Crystal; Symmetry; Case; Functional; Remark; Result; measured
cesium vanadium bromide CsVBr6; C2/m, No. 12; -; N12; -; enthalpy of formation -0.88 eV atom⁻¹; -
Sr4SeS2Te; Pmmm, No. 47; -; DFT (PBEsol); -; "minimum optical phonon frequency ω_min at the Γ point (imaginary modes negative) 55.66 cm^-1; mean electronic dielectric constant ε∞ 5.367; n∞ (orientational average) 2.317"; -
Pb3Zn2Se5; R3m; on the lattice of Pb3Zn2S5; HSE06 hybrid DFT; -; computed bandgap energy 0.76 eV; -
cadmium beryllium telluride Cd4BeTe5; R3m, No. 160; ε = +2% along [0001], all other strain components zero; MACE-MPA-0 (machine-learned potential); -; "E(ε) − E(0) 3.050 meV atom⁻¹; longitudinal stress in uniaxial tension (+) or compression (−) 1.431 GPa"; -
Sn3S4Te2; P3m1; -; vdW-DF3-opt2; -; enthalpy of formation -0.32 eV atom⁻¹; -
intermetallic Pd2CuIn; P4/mmm, No. 123; -; DFT (PBEsol); -; "DOS within ~0.2 eV of EF 0.233 states/eV per atom; Fermi-surface average of vF 6.581 10⁵ m/s; VRH shear modulus G 64.40 GPa; Young's modulus (Voigt–Reuss–Hill average) 170.7 GPa; elastic constant C11 223.1 GPa; elastic constant C12 126.1 GPa"; -
SbGa3Se4S2; Cm, No. 8; -; r2SCAN meta-GGA; -; V/N 26.4 Å^3/atom; -
diantimony tetroxide; C2/c, No. 15; with the lattice vectors of BiO2; HSE06 hybrid DFT; -; computed bandgap energy 2.83 eV; unstrained SbO2 (Pna21): band gap = 3.26 eV (powder, UV-vis absorption at room temperature)
CdH4O2Br2; C2/m, No. 12; -; SevenNet-0 (machine-learned potential); -; V/N 18.1 Å^3/atom; -
zinc diarsenide; Pna2_1, No. 33; -; HSE06 hybrid DFT; -; V/N 23.7 Å^3/atom; ZnAs2 (P21/c): volume = 23.29 Å³/atom (diffraction)
ramsdellite titania; -; ε_biax = +1.2% in the (100) plane; HSE06 hybrid DFT; -; computed bandgap energy 4.09 eV; TiO2 (TiO2(B)): band gap = 3.0 eV (n-type)
intermetallic PdPt5Cu2; I4/mmm, No. 139; -; EAM (force field); without LO-TO splitting; highest optical phonon frequency at Γ 222 cm^-1; -
Tl2Au2Se3S; Amm2, No. 38; -; r2SCAN meta-GGA; without LO-TO splitting; highest optical phonon frequency at Γ 305 cm^-1; -
intermetallic Sr2Al3Sn; R-3m, No. 166; -; r2SCAN meta-GGA; -; "cell length a 5.807 Å; c lattice constant 15.25 Å; ρ_calc 4.194 g/cm3; average distance from each atom to its closest neighbor 3.099 Å"; -
titanium chromium selenide TiCrSe2; P-31m, No. 162; -; HSE06 hybrid DFT; doubtful; maximum local spin moment 3.762 μB; -
intermetallic HfPt2Ag; I4/mmm, No. 139; -; HSEsol; -; V/N 16.1 Å^3/atom; -
Mg2Cd3SeTe4; R3m; +2.4% biaxial strain in the (10-10) plane; DFT (PBEsol); -; "E(ε) − E(0) 6.756 meV atom⁻¹; mean in-plane stress (negative in compression) 1.379 GPa"; -
ferroelectric LiTaO3; R3c; +0.8% biaxial strain in the (10-10) plane; r2SCAN meta-GGA; without LO-TO splitting; highest optical phonon frequency at Γ 911 cm^-1; -
Al2Sn2Se3S; Fmm2, No. 42; ε = -4.5% along [010], all other strain components zero; DFT (PBEsol); -; "DOS within ~0.2 eV of EF 0.233 states/eV per atom; E(ε) − E(0) 9.346 meV atom⁻¹; longitudinal stress in uniaxial tension (+) or compression (−) -2.995 GPa"; -
InGaPBi; P222_1, No. 17; -; SCAN; -; DOS within ~0.2 eV of EF 0.058 states/eV per atom; -
intermetallic Y2AgGa; P4/mmm, No. 123; with the lattice vectors of Y2CuGa; HISS; -; "DOS within ~0.2 eV of EF 0.459 states/eV per atom; Fermi-surface average of vF 5.135 10⁵ m/s"; -
niobium nitride Nb4N5; I4/m, No. 87; -; MACE-MPA-0 (machine-learned potential); -; V/N 11.4 Å^3/atom; volume = 11.28 Å³/atom (diffraction)
Ni6GeSi2; P-6, No. 174; -; DFT (PBEsol); without LO-TO splitting; highest optical phonon frequency at Γ 400 cm^-1; -
Cd5Se3Te2; R3m, No. 160; -; MACE-MPA-0 (machine-learned potential); -; enthalpy of formation -0.56 eV atom⁻¹; -
RbBa2TlI6; R3; -; r2SCAN meta-GGA; -; CBM effective mass 1.31 m_e; -
Ba2AlO3Cl; P4/nmm, No. 129; -; r2SCAN meta-GGA; -; enthalpy of formation -3.02 eV atom⁻¹; -
lithium tantalum oxide Li7TaO6; R3, No. 146; ε_biax = -0.75% in the (11-20) plane; HSE06 hybrid DFT; -; computed bandgap energy 6.09 eV; -
Ag3NbS2TeSe; Cm, No. 8; ε_biax = -2% in the (001) plane; r2SCAN meta-GGA; -; V/N 28.4 Å^3/atom; -
potassium metagallate; P-3m1, No. 164; -; DFT (PBEsol); -; computed bandgap energy 3.35 eV; -
La8Se3O; Cm; -; DFT-LDA; doubtful: it includes the strain energy of another functional's geometry; enthalpy of formation -1.28 eV atom⁻¹; -
intermetallic Ag2AuCu; P4/mmm, No. 123; -; DFT (PBEsol); -; V/N 15.4 Å^3/atom; -
Si2GeSn; R-3m, No. 166; -; DFT (PBEsol); -; V/N 24.1 Å^3/atom; -